rock-salt zirconium nitride(001) (film thickness 13.7 Å) was studied in r2SCAN, where its density of states within about 0.2 eV of the Fermi energy equals 0.297 states/eV per atom.

MoReS₂Te₂(110) in Imm2, No. 44 (film thickness 10.2 Å) was studied in PBE, where its ionization potential equals 4.6 eV.

Within PBEsol, niobium incorporated on the hafnium sublattice in anatase hafnium oxide (biaxial ε_∥ = -0.5% on (001), doping level 1/10) is found to have a total spin magnetic moment of the cell of 0.999 μB and a largest local spin magnetic moment μ_spin of 0.645 μB.

HfWO₄(010) in Pmmm, No. 47 (film thickness 3.4 Å) was studied in PBE, where its density of states within about 0.2 eV of the Fermi energy equals 0.488 states/eV per atom.

Within rVV10, a neutral nitrogen vacancy (site 1 of 2) in boron nitride (BN) in P6̄m2, No. 187 (N-rich limit, 48-atom supercell) is found to have a defect formation energy of 7.8 eV.

Within PBEsol, Na₂MnCl₄ in Pbam, No. 55 is found to have a largest local spin magnetic moment μ_spin of 4.304 μB.

B₂AsSb(112̄0) in P3m1, No. 156 (film thickness 7.1 Å) was studied in PBEsol+D3(BJ), where its ionization potential equals 5.0 eV.

Within HSE06@PBE, a sheet of Li4OI2 in I4/mmm (2 layers) is found to have a computed direct band gap of 5.683 eV.

NiCuAl₂(110) in P4/mmm, No. 123 (film thickness 6.2 Å) was studied in PBEsol (remark: doubtful: it includes the strain energy of another functional's geometry), where its surface energy per unit area equals 1.5 J m-2.

The (001) face of tin disulfide (SnS₂) in Fd3̄m, No. 227 (film thickness 5.2 Å) was studied in HSE06@PBE, where its computed energy band gap equals 2.3 eV. In experiments on bulk SnS2 (2H, P-3m1), the band gap is 2.2 eV (indirect).

Within PBE+D3, the (101̄0) face of indium nitride (InN) (film thickness 6.1 Å) is found to have a surface energy per unit area of 1.3 J m-2.

Within r2SCAN+D3(BJ)-ATM, tellurium incorporated on the sulfur sublattice (site 4 of 4) in a sheet of Mo₃S₄Se₂ (substituted fraction x = 1/12) (remark: doubtful) is found to have an electron affinity χ of 4.3 eV.

Silicon incorporated on the antimony sublattice in pyrite-type platinum diantimonide in Pa3̄, No. 205 (substituted fraction x = 1/32) was studied in PBE, where its substitution energy E_sub equals 0.4 eV.

Within HSE06@PBE, HfSnO₄ in Cmmm, No. 65 is found to have a computed direct band gap of 4.174 eV.

Within PBE, Ba2TiVS6 in P-3m1 (remark: doubtful: the cell and its end members may not have kept one structure) is found to have a mixing energy relative to BaTiS₃ and BaVS₃ in the P63/mmc structure of -1.163 meV/atom.

MnCoPd₂(110) in Pmmm, No. 47 (film thickness 8.9 Å) was studied in r2SCAN, where its work function equals 4.6 eV.

The (11-20) surface of MgZn3S3Se in R3m (5.9 Å film) was studied in PBE, where its electron affinity χ equals 3.5 eV.

WNbO₄ in Cmmm, No. 65 was studied in PBEsol, where its volume equals 11 A^3/atom.

A slab model of the (110) surface of indium arsenide (InAs) (~9 Å thick) was studied in PBEsol, where its electron affinity χ equals 4.1 eV.

Cu₃AgO₂ in R3̄m, No. 166 was studied in LDA, where its hole effective mass (harmonic mean over directions) equals 0.419 m_0, its G_VRH equals 12.78 GPa, its Young's modulus (Voigt–Reuss–Hill average) equals 36.84 GPa, its maximum zone-centre phonon frequency ω_max of the modelled cell equals 648.9 cm-1, its Poisson's ratio (Voigt–Reuss–Hill average) equals 0.441 and its polycrystalline longitudinal elastic wave velocity v_l equals 4.160 km s⁻¹.

Within PET-MAD-S 1.6 (machine-learned potential), In₅AsSb₄ in I4̄m2, No. 119 (remark: without LO-TO splitting) is found to have an ω_max(Γ) of 200 cm-1.

Within LDA, pyrite-type palladium diselenide(001) (film thickness 9.4 Å) is found to have a work function of 5.0 eV. Measurements on PdSe2 (puckered pentagonal layered, Pbca) find a work function of 4.88 eV (film, 20 layers, Kelvin probe force microscopy).

Within vdW-DF2, Mo₂Fe(001) in Fmmm, No. 69 (film thickness 19.3 Å) is found to have a density of states within about 0.2 eV of the Fermi energy of 0.859 states/eV per atom, a near-E_F spin polarization of 2.47 % and a largest local spin magnetic moment μ_spin of 2.285 μB.

Within r2SCAN+rVV10, a 2D slab of Hf₃Se₅Te in R3, No. 146 (2-layer) is found to have an electron effective mass m* of 0.33 m_0.